Computed values

* triclinic C6H16Al2Cl4N2 [P-1]: r²SCAN+D3(BJ) average volume per atom 11.2 A^3/atom
* SnGe4Si7 [P3m1], +3% biaxial strain in the (0001) plane: PET-OMat-S (machine-learned potential) average volume per atom 23.6 A^3/atom
* triclinic C14H4Br10 [P-1], at 3 GPa: HSE06+D3 average volume per atom 15.4 A^3/atom [measured: C14H4Br10 (P-1) at ambient pressure: volume 17.65 Å³/atom (273 K, diffraction)]
* tetragonal Mg3WPd12 [P4/mmm]: MACE-MPA-0 (machine-learned potential) average volume per atom 15.7 A^3/atom
* rock-salt VN: SevenNet-0 (machine-learned potential) average volume per atom 8.8 A^3/atom [measured: volume 8.79 Å³/atom (diffraction)]
* monoclinic C4Cl6 [C2/m]: rVV10 average volume per atom 23.8 A^3/atom
* rhombohedral MgZr2Pt4Zn [R3m], R3m order with 25% unlike pairs: r²SCAN average volume per atom 17.1 A^3/atom
* orthorhombic ordered Zr0.75Hf0.25O2 [Pmm2]: r²SCAN average volume per atom 11.2 A^3/atom
* trigonal RbMoTeO6 [P-31m]: r²SCAN average volume per atom 17.0 A^3/atom
* hexagonal PdGe [P63/mmc]: PET-OMAD-S (machine-learned potential) average volume per atom 16.5 A^3/atom [measured: PdGe (Pnma): volume 15.75 Å³/atom (diffraction)]
* orthorhombic Ni6Pd2Sn3Sb [Pmm2], -0.5% uniaxial strain along [001]: SevenNet-l3i5 (machine-learned potential) average volume per atom 16.4 A^3/atom
* orthorhombic ordered Ge2.5Si0.5C2 [Imm2], at 6 GPa: GFN1-xTB (tight binding) average volume per atom 14.0 A^3/atom
* Al7P4Sb3 [R3], -1% biaxial strain in the (11-20) plane: PET-OMat-S (machine-learned potential) average volume per atom 24.0 A^3/atom
* Ta2Nb2Cr6CoNi [P2/m]: HSE06 average volume per atom 13.2 A^3/atom
* cubic VRuFeIn [F-43m]: PET-OMat-S (machine-learned potential) average volume per atom 14.4 A^3/atom
* monoclinic RbSbF4 [C2]: r²SCAN average volume per atom 19.3 A^3/atom